Computed values

In the lab, LiNiO2 (R-3m) shows a band gap of 0.4 eV (powder). At the r²SCANh level, LiNiO2 (space group P21/c) shows a band gap calculated with the r2SCANh hybrid functional of 1.50 eV and a ΔE_g (smallest vertical gap minus band gap, r²SCANh) of 0.44 eV. At the r²SCANh level, rubidium gold telluride (RbAuTe) (space group Pmma, no. 51) shows a band gap calculated with the r2SCANh hybrid functional of 1.66 eV. Experiment gives La2NiMnO6 (P21/c) a band gap of 1.42 eV (monoclinic B-site ordered double perovskite, ceramic, UV-visible absorption). According to r²SCANh, double perovskite lanthanum nickel manganese oxide (space group P2₁/c, no. 14) has a band gap calculated with the r2SCANh hybrid functional of 2.47 eV and a ΔE_g (smallest vertical gap minus band gap, r²SCANh) of 0.59 eV. According to r²SCANh, potassium vanadium trifluoride (KVF₃) (space group I4/mcm, no. 140) has a band gap calculated with the r2SCANh hybrid functional of 3.46 eV. At the r²SCANh level, cubic perovskite TlMnCl3 (space group Pm-3m) shows a band gap calculated with the r2SCANh hybrid functional of 4.71 eV and a ΔE_g (smallest vertical gap minus band gap, r²SCANh) of 0.16 eV. At the r²SCANh level, barium chromium oxide (Ba₂CrO₄) (space group Pnma, no. 62) shows a band gap calculated with the r2SCANh hybrid functional of 2.82 eV and a ΔE_g (smallest vertical gap minus band gap, r²SCANh) of 0.00 eV. According to r²SCANh, lithium titanium chloride (LiTi₂Cl₆) (space group C2, no. 5) has a band gap calculated with the r2SCANh hybrid functional of 1.19 eV. According to r²SCANh, Sr2MgMn2Sb2O2 (space group I4/mmm) has a band gap calculated with the r2SCANh hybrid functional of 1.30 eV and a ΔE_g (smallest vertical gap minus band gap, r²SCANh) of 0.11 eV. At the r²SCANh level, lanthanum magnesium cobalt oxide (La₂MgCoO₆) (space group R3̄, no. 148) shows a band gap calculated with the r2SCANh hybrid functional of 2.32 eV and a ΔE_g (smallest vertical gap minus band gap, r²SCANh) of 0.05 eV. In the lab, BiCrO3 (monoclinic distorted perovskite, C2/c) shows a band gap of 1.4 eV (powder, soft X-ray emission and absorption). At the r²SCANh level, orthorhombic bismuth chromite shows a band gap calculated with the r2SCANh hybrid functional of 3.14 eV. According to r²SCANh, nickel oxide (Ni₇O₈) (space group Fm3̄m, no. 225) has a band gap calculated with the r2SCANh hybrid functional of 2.04 eV. According to r²SCANh, lithium manganese oxide (Li₅Mn₄O₁₀) (space group P1, no. 1) has a band gap calculated with the r2SCANh hybrid functional of 2.47 eV and a ΔE_g (smallest vertical gap minus band gap, r²SCANh) of 0.03 eV.